Calculated properties

WC predicts that scheelite-type ScVO4 (I41/a) has a V/N of 10 Å^3/atom. Experimentally, ScVO4 (I41/amd) has a volume of 11.72 Å³/atom (diffraction).

GGA-PBEsol predicts that Li2CdGeS2Te2 (Fmm2, orthorhombic) has a V/N of 25 Å^3/atom.